formula  space group  system  theory  remark  result  experiment
ZrO$_2$ (polar orthorhombic, No. 29) doped with Sr and Nb on 3.12% and 6.25% of the cation sites respectively  -  zero stress, single Zr$_{29}$Nb$_2$SrO$_{64}$ SQS, single domain, axis 1 ∥ long axis, axis 3 ∥ P (fluorite reference)  HSE06  not checked against measurements  elastic constant C44 85 GPa; elastic constant C55 76 GPa; elastic constant C66 115 GPa  -
rutile O$_2$Sn  -  defect pair of In incorporated on the Sn sublattice and In incorporated on the Sn sublattice (In$_{Sn}$–In$_{Sn}$), ground-state configuration in each charge state  HSEsol  the pair may not be bound; not checked against measurements  transition level above valence band (-1/-2) 1.08 eV; pressure coefficient of the transition level's height above the valence band (-1/-2) 2 meV/GPa; pressure coefficient of the transition level's depth below the conduction band (-1/-2) 52 meV/GPa  -
WZ AlN(0001) between (0001)-oriented ruthenium plates with no voltage across them  -  8 cation planes thick, hcp Ru strained to fit the film, abrupt single-domain model, with 2/3 N added for each outermost cation at its top interface, polarized toward the top interface, planes counted from the interface that the polarization points away from  r2SCAN+rVV10  not checked against measurements  out-of-plane polar cation-anion offset in cation plane 1 0.56 Å; out-of-plane polar cation-anion offset in cation plane 2 0.58 Å; out-of-plane polar cation-anion offset in cation plane 3 0.59 Å; out-of-plane polar cation-anion offset in cation plane 4 0.58 Å; out-of-plane polar cation-anion offset in cation plane 5 0.59 Å; out-of-plane polar cation-anion offset in cation plane 6 0.59 Å  -
bond scission in adsorbed HN(CH$_3$)$_2$ yielding N(CH$_3$)$_2$* + H* on the Ni/Si termination of NiSi(010) (Miller indices for b < a < c)  -  -  harmonic transition-state theory on RPBE//rev-vdW-DF2  -  log10 of the forward rate constant in s⁻¹ (200 °C) 7.4; log10 of the forward rate constant in s⁻¹ (300 °C) 8.4; log10 of the forward rate constant in s⁻¹ (400 °C) 9.1; log10 of the backward rate constant in s⁻¹ (300 °C, per site at unit coverages) 7.4; log10 of the reaction probability per collision from the gas (300 °C) -4.8  -
*RuOF4 → *RuF4 + *O on Ru(0001) predosed with zinc to 15.7 atoms nm⁻²  -  supercell area of 1.02 nm²  r2SCAN+rVV10//rev-vdW-DF2  the same calculation in rev-vdW-DF2 missed its lab check on clean surfaces' barriers; an adsorbed state may be short-lived; the barrier may be far too high, as the path may not begin at the reactant's lowest pose  activation barrier from the adsorbed reactant 0.31 eV  -
Pt  Fm$\bar{3}$m  freestanding (111) thin film (t = 1.13 nm), thickness: 5 atomic layers, adsorbate: N (ordered, top side only), coverage: 7.5 atoms/nm²  PBEsol  the adsorbed layer is unstable against desorbing as molecules  density of states at the Fermi level (per atom of the conductor) 1.79 states/(eV atom)  -
aqueous-phase H$_2$SO$_5$ oxidation of the Si-Si bond in SiHF-Si on a silicon (100) surface modeled by an edge of a ten-atom silicon cage with H termination  -  extra explicit H2O: 3, etchant: 1 M and preassociated, oxidation: multistep  r2SCAN-D4/SMD//B3LYP-D4  this method missed its lab check  Gibbs energy of the reactant complex relative to the separated reactants (25 °C) 33.7 kJ/mol; Gibbs energy of the first transition state relative to the separated reactants (Si-O forms and H transfer, 25 °C) 82.8 kJ/mol; Gibbs energy of the intermediate relative to the separated reactants (adduct, 25 °C) 73.7 kJ/mol; Gibbs energy of the second transition state relative to the separated reactants (Si-O forms, Si-Si breaks, O-O breaks and H transfer, 25 °C) 70.3 kJ/mol; Gibbs energy of the product complex relative to the separated reactants (25 °C) -459.0 kJ/mol  -
In-Ga-Zn oxide (amorphous, 2:1:1 metal atomic ratio)  -  In atom (neighbours O at 2.09, 2.11, 2.16 and 2.28 Å; nearest metal Ga at 2.81 Å; 3.17 Å from the defect) with the most spin in its sphere at an O vacancy (charge +1; the missing O was bonded to 2 In, 1 Ga and 1 Zn; nearest metals Ga at 2.2 Å, Zn at 2.2 Å, In at 2.4 Å, In at 2.7 Å and In at 3.2 Å)  LAK on r2SCAN geometries  not checked against measurements; a learned potential made the glass; the isotropic part lacks core polarization; this form is never the stable one in HSE06  isotropic ¹¹⁵In hyperfine coupling 3906 MHz; principal ¹¹⁵In hyperfine value (smallest in size) 3820 MHz; principal ¹¹⁵In hyperfine value (middle in size) 3828 MHz; principal ¹¹⁵In hyperfine value (largest in size) 4069 MHz  -
amorphous In-Ga oxide (In:Ga = 1:5)  -  O atom (bonded to 3 Ga; 2.44 Å from the defect) at an O vacancy with one H 4.1 Å away (charge +1; as H on metal; the missing O was bonded to 3 Ga; the metals nearest to the vacant site are Ga at 2.2 Å, Ga at 2.6 Å, Ga at 2.9 Å, Ga at 3.1 Å and Ga at 3.1 Å)  LAK on r2SCAN geometries  such values missed their lab check; a learned potential made the glass  quadrupole coupling C_Q of ¹⁷O 5.98 MHz  -
Mo(CH3C(CH2)(CH3)N)((CH3)3CN)(N(CH3)2)2 adsorbed on Si-terminated Mo5Si3(110)  -  -  rev-vdW-DF2  this method missed its lab check  formation energy (against Mo(s), CH4(g), NH3(g) and H2(g)) 8.38 eV  -
interstitial Co in amorphous Zr$_2$Al$_2$O$_7$  -  charge state q = +1, electron chemical potential at midgap, average over the cells' most stable sites  HSE06 on r2SCAN geometries  not checked against measurements; a learned potential made the glass  solution energy (against a free Co atom) -3.05 eV  -
monoclinic HfO2  P21/c  Mg on Hf's site next to Nb on Hf's site, charge 0, spin 1/2, about C1 symmetry, nucleus: Nb with 7 O at 1.84 to 2.31 Å, part of the defect, 4.24 Å from the atom with the most spin  DD-PBE0 on HSE06 geometries  this charge is never the stable one  net spin on the atom (in its Voronoi cell) 0.000 electrons  -
non-crystalline SiO$_2$ carrying 4.1 OH per nm² of surface  -  O atom (in C8H20HfO4; bonded to C and Hf, and to Si of the surface) of reacted Hf(OEt)4 (split into C6H15HfO3 (on O) and C2H5O (on Si)), surface concentration Γ = 0.34 nm⁻²  HSE06 ΔSCF on r2SCAN+rVV10 geometries  not checked against measurements; one small patch, and a learned potential made the glass; the surface is metastable, as it has a lower form; other products may be lower  core-level O 1s binding-energy shift (relative to O bonded to C and Hf in gaseous Hf(OEt)4, a mean over 4 such atoms) 1.72 eV  -
In-Ga-Zn oxide (amorphous, 3:2:1 metal atomic ratio)  -  O atom (bonded to 2 In and 1 Ga; to 2 In and 2 Ga without the defect; 2.76 Å from the defect) at an O vacancy (charge 0; the missing O was bonded to 1 In, 1 Ga and 1 Zn; nearest metals Zn at 1.6 Å, Ga at 1.6 Å, In at 2.2 Å, Ga at 3.2 Å and Ga at 3.7 Å)  HSE06 on r2SCAN geometries  such values missed their lab check; a learned potential made the glass  quadrupole coupling C_Q of ¹⁷O -3.50 MHz  -
amorphous oxide of In and Ga in the atomic ratio 1:2  -  O atom (bonded to 1 In and 3 Ga at 1.85 to 2.46 Å), non-defective cell, melt-quench realization 5  r2SCAN with semicore states  such values missed their lab check; a learned potential made the glass; the sign means little, as η is near 1  quadrupole coupling C_Q of ¹⁷O -4.19 MHz  -
adsorbed Cu monomer on Au(111) stretched biaxially by 1.5%  -  -  PBEsol  not checked against measurements  hopping diffusion barrier in the easiest direction 0.131 eV; barrier for exchange with a surface atom 0.831 eV  -
In-Ga-Zn oxide (amorphous, 2:3:1 metal atomic ratio)  -  Ga atom (bonded to 4 O; 2.33 Å from the defect) at an O vacancy holding two H (charge +2; as one H on metal and a hydroxyl; the missing O was bonded to 1 In and 2 Ga; nearest metals Ga at 1.9 Å, In at 1.9 Å, Ga at 3.1 Å, Ga at 3.2 Å and Ga at 3.6 Å)  r2SCAN  such values missed their lab check; a learned potential made the glass; includes a lasting rearrangement of the glass  quadrupole coupling C_Q of ⁷¹Ga 18.1 MHz; field-gradient asymmetry η 0.43  -
WBr5(g) + 5/2 HCOOH(g) → W(s) + 5/2 CO2(g) + 5 HBr(g)  -  -  ωB97M-V with measured sublimation enthalpies  this method missed its lab check  reaction enthalpy at 298 K -0.39 eV  -
Ga$_2$O$_3$  R$\bar{3}$c  corundum structure  r2SCAN  -  lattice constant a 4.994 Å; lattice constant c 13.461 Å  a = 4.982, c = 13.433 Å (powder)
amorphous oxide of In and Ga in the atomic ratio 2:1  -  Ga atom (bonded to 5 O; 3.76 Å from the defect) at an O vacancy (charge 0; the missing O was bonded to 2 In and 2 Ga; nearest metals In at 1.8 Å, Ga at 1.8 Å, In at 2.1 Å, Ga at 2.3 Å and Ga at 3.7 Å)  r2SCAN  not checked against measurements; a learned potential made the glass; with the core hole its sign may differ  initial-state Ga 1s binding-energy shift (relative to its element's mean in the defect-free film) 0.33 eV; initial-state Ga 1s binding-energy shift (relative to the same atom without the defect) -0.15 eV  -
In-Ga-Zn oxide (amorphous, 1:2:1 metal atomic ratio)  -  In atom (bonded to 5 O; 3.82 Å from the defect) at an O vacancy (charge +2; the missing O was bonded to 2 Ga and 1 Zn; nearest metals Zn at 2.1 Å, Ga at 2.3 Å, Ga at 2.9 Å, Ga at 3.0 Å and Zn at 3.7 Å)  LAK on r2SCAN geometries  such values missed their lab check, which had only other elements; a learned potential made the glass  quadrupole coupling C_Q of ¹¹⁵In 95 MHz  -
trifluoroacetylacetone (enol) adsorbed on Si(111), with one H on each top Si atom  -  coverage 0.87 per nm², intact  rev-vdW-DF2//r2SCAN+rVV10  not checked against measurements; at best metastable, as a reacted form is lower in r2SCAN+rVV10  adsorption energy (negative if bound) -0.36 eV  -
Zr adatom on a freestanding h-BN monolayer  -  -  dielectric-dependent range-separated hybrid r2SCAN  a charge is only barely stable  most stable charge with Fermi level in mid gap 0.00 e; highest stable charge 2 e; lowest stable charge -1 e  -
Hf-doped Sr$_5$Ti$_4$O$_{13}$ (Ruddlesden-Popper phase, 1 Ti replaced per 2 formula units)  -  zero-stress equilibrium geometry, C2 symmetry  DD-PBE0 on r2SCAN+rVV10 geometries  not checked against measurements  theoretical band gap 3.46 eV  -
layered hexagonal (held flat) GaN with Li on 2.08% of the cation sites and Si on 4.17% of the cation sites  -  stress-free, one quasi-random Ga45Si2LiN48 cell  r2SCAN  not checked against measurements  lattice constant a 3.292 Å; lattice constant c 4.718 Å  -
reaction HCl* → Cl* + H* on Ni-terminated δ-Ni2Si(100) (axes b < a < c) precovered with 3.8 SiCl per nm²  -  surface cell area 1.05 nm²  rev-vdW-DF2  this method missed its lab check on clean surfaces' barriers  activation barrier from the adsorbed reactant 0.10 eV; reverse activation barrier from the separately adsorbed products 0.81 eV  -
rutile GeO$_2$  -  N incorporated on the O sublattice (N$_{O}$), total magnetization (μB): 1 for q = +4, 0 for q = +3, metastable minimum for q = +3  HSE06  it has rearranged away from the named sites; the same atoms are lower as another defect; one charge is never the lowest (negative U)  mass-weighted displacement ΔQ between the charge states (+4/+3) 2.42 amu^½ Å; largest displacement of an atom between the charge states (+4/+3) 0.22 Å  -
amorphous In-Zn oxide (In:Zn = 1:1)  -  O atom (bonded to 1 In and 2 Zn at 1.88 to 2.09 Å), defect-free, quenched sample 7  r2SCAN with semicore states  such values missed their lab check; a learned potential made the glass  quadrupole coupling C_Q of ¹⁷O 1.99 MHz  -
RuTi  Pm-3m  Ni migration by the vacancy mechanism, on Ti's site, paired with a vacancy of Ti, rich limits set by the pure elements or spontaneous vacancies, ignoring other compounds  optB86b-vdW on r2SCAN geometries  the same calculation in r2SCAN missed its lab check; an upper bound; diffusion in real samples may be far faster  activation energy of diffusion with equilibrium vacancies (Ru-rich) 4.76 eV; activation energy of diffusion with equilibrium vacancies (Ti-rich) 6.29 eV  -
clean strained Si(001)-(2×1), ε$_∥$ = −3.0%  -  neutral In atom on Si's site, 2.22 nm² surface cell  HSE06-D3(BJ)//r2SCAN+rVV10  r2SCAN+rVV10 missed its lab check; includes a rearrangement of the surface; its electronic state is in doubt; may include the trapping of the dopant's carrier  segregation energy from the ninth atomic layer to the fourth atomic layer (under a dimer row) (negative if favourable) -0.42 eV  -
fluorinated α-Al2O3(0001), with 10.2 F per nm²  -  reaction Al(NH2)2* + F* + NH3(g) → Al(NH2)3* + HF(g) at a top Al atom (originally bonded to 3 F and 3 O), in a rebuilt form of the surface, 1.37 nm² cell  rev-vdW-DF2//r2SCAN+rVV10  not checked against measurements; the surface has many rebuilt forms, and lower ones may exist  reaction energy of the ligand's uptake 0.84 eV  -
the reaction ZrHI3* + H* → ZrI3* + H2* on Al-terminated D023-ZrAl3(110)  -  -  r2SCAN+rVV10//rev-vdW-DF2  this method puts whole depositions too far uphill  reaction energy (each species adsorbed separately) 1.10 eV  -